{"formula": "InGaSSe", "case": "Mg_In defect in a sheet, site fraction 1/9", "xc": "PBE", "largest atomic spin magnetic moment [Bohr magnetons]": 0.176}
{"formula": "KCuMnS2", "sg": "I-4m2", "case": "(1 0 0) surface, 7.8 Å thick film", "xc": "PBEsol", "largest atomic spin magnetic moment [Bohr magnetons]": 4.143}
{"formula": "CoSnO3", "sg": "R-3", "xc": "revTPSS", "largest atomic spin magnetic moment [Bohr magnetons]": 2.612}
{"formula": "LiGdOS", "sg": "P4/nmm", "case": "biaxially strained by -0.5% in the ordered crystal's own (001) plane", "xc": "PBE", "largest atomic spin magnetic moment [Bohr magnetons]": 6.770}
{"formula": "hexagonal Gd2O3", "sg": "P-3m1", "case": "(0001) surface, 11.7 Å film", "xc": "HSE06+D3(BJ)", "largest atomic spin magnetic moment [Bohr magnetons]": 6.849}
{"formula": "spinel CoCr2O4", "sg": "Fd-3m", "xc": "r2SCAN", "largest atomic spin magnetic moment [Bohr magnetons]": 2.846}
{"formula": "AgCrSe2", "sg": "R3m", "case": "(11-20) surface, 5.6 Å film", "xc": "PBEsol", "largest atomic spin magnetic moment [Bohr magnetons]": 3.437}
{"formula": "MnAu4", "sg": "I4/m", "case": "(110) surface, 13.7 Å film", "xc": "PBEsol", "remark": "doubtful: the result may have an error that comes from the set-up or the analysis", "largest atomic spin magnetic moment [Bohr magnetons]": 3.966}
{"formula": "GdFeO3-type SrRuO3", "case": "(0 0 1) surface, 8.4 Å thick film", "xc": "PBE", "remark": "doubtful: differences from other cells or methods may come from unequal k-meshes, smearings or other settings", "largest atomic spin magnetic moment [Bohr magnetons]": 0.989}
{"formula": "CrSe2", "case": "sheet", "xc": "HSE06", "largest atomic spin magnetic moment [Bohr magnetons]": 2.879}
{"formula": "MnCrAl2O4Cl4", "sg": "Fmm2", "xc": "vdW-DF-cx", "largest atomic spin magnetic moment [Bohr magnetons]": 3.720}
{"formula": "Mn2PAsS6", "sg": "Cm", "case": "sheet, 1 layer", "xc": "LDA", "largest atomic spin magnetic moment [Bohr magnetons]": 1.947}
{"formula": "EuZn2PAs", "sg": "P3m1", "case": "(11-20) surface, 4.1 Å thick film", "xc": "PBEsol", "largest atomic spin magnetic moment [Bohr magnetons]": 6.619}
{"formula": "rutile CrO2", "sg": "P42/mnm", "case": "(001) surface, 5.8 Å film", "xc": "PBE", "remark": "doubtful", "largest atomic spin magnetic moment [Bohr magnetons]": 2.722}
{"formula": "Ga5AlP4As2", "sg": "P3m1", "case": "v_Ga⁰ defect (site 2 of 5), supercell of 36 atoms", "xc": "r2SCAN", "largest atomic spin magnetic moment [Bohr magnetons]": 0.204}
{"formula": "BaCuF4", "sg": "Cmc21", "xc": "r2SCAN", "largest atomic spin magnetic moment [Bohr magnetons]": 0.782}
{"formula": "Fe3Pt", "case": "(111) film, thickness ~9 Å, Cu replacing the outermost Fe atoms", "xc": "PBEsol", "largest atomic spin magnetic moment [Bohr magnetons]": 2.895}
{"formula": "NiCO3", "sg": "R-3c", "xc": "PW91", "largest atomic spin magnetic moment [Bohr magnetons]": 1.530, "observed": "ordered moment 1.9 μB (for Ni, at 4.5 K, by neutron diffraction, on a powder)"}
{"formula": "ordered Hf0.5Ti0.5O2", "sg": "I-4m2", "case": "N_O defect (next to 2 Hf and 1 Ti), site fraction 1/20", "xc": "PBE", "remark": "doubtful", "largest atomic spin magnetic moment [Bohr magnetons]": 0.543}
{"formula": "Ba2PbTiO6", "sg": "Cm", "case": "v_Ba⁰ defect, supercell of 30 atoms", "xc": "PBE", "largest atomic spin magnetic moment [Bohr magnetons]": 0.158}
{"formula": "GeCrTe3", "case": "sheet", "xc": "r2SCAN", "largest atomic spin magnetic moment [Bohr magnetons]": 3.327}
{"formula": "CuCrS2", "sg": "R3m", "case": "(11-20) surface, 5.2 Å thick film", "xc": "SCAN", "largest atomic spin magnetic moment [Bohr magnetons]": 3.221}
{"formula": "Mn2Sb", "sg": "P4/nmm", "case": "(1 0 0) surface, 3.9 Å thick film", "xc": "PBEsol", "remark": "not the ground state", "largest atomic spin magnetic moment [Bohr magnetons]": 3.149}
{"formula": "MnBi2Se2Te2", "sg": "R3m", "case": "sheet, layer count 1", "xc": "PBE+D3(BJ)", "largest atomic spin magnetic moment [Bohr magnetons]": 4.208}
{"formula": "CrSBr", "sg": "Pmmn", "xc": "PBE+rVV10L+U", "largest atomic spin magnetic moment [Bohr magnetons]": 3.094, "observed": "ordered moment 3.09 μB (orthorhombic FeOCl-type, for Cr, 1.8 K, neutron powder diffraction)"}
{"formula": "SrCaTi2O6", "sg": "I-42m", "case": "v_Ca⁰ defect, supercell of 40 atoms", "xc": "r2SCAN", "largest atomic spin magnetic moment [Bohr magnetons]": 0.115}
{"formula": "NiO", "sg": "R-3m", "xc": "PW91", "largest atomic spin magnetic moment [Bohr magnetons]": 1.365, "observed": "ordered moment 2 μB (rhombohedral, for Ni, neutron diffraction)"}
{"formula": "ordered CdS0.5Se0.5", "sg": "P3m1", "case": "Bi_Se defect, site fraction 1/9", "xc": "PBEsol", "largest atomic spin magnetic moment [Bohr magnetons]": 0.249}
{"formula": "Cs2AgAlCl6", "sg": "Fm-3m", "case": "v_Cs⁰ defect, supercell of 40 atoms", "xc": "PBEsol", "largest atomic spin magnetic moment [Bohr magnetons]": 0.109}
{"formula": "Al3PAsSb", "sg": "P3m1", "case": "v_Sb⁰ defect, supercell of 24 atoms", "xc": "PBEsol", "largest atomic spin magnetic moment [Bohr magnetons]": 0.079}
{"formula": "CeLaTe6", "sg": "Amm2", "case": "sheet, 2-layer", "xc": "LDA", "largest atomic spin magnetic moment [Bohr magnetons]": 0.523}
{"formula": "K2NiF4", "sg": "Fmmm", "xc": "PBEsol+U", "largest atomic spin magnetic moment [Bohr magnetons]": 1.840, "observed": "K2NiF4 (K2NiF4 type, I4/mmm): ordered moment 2 μB (for Ni)"}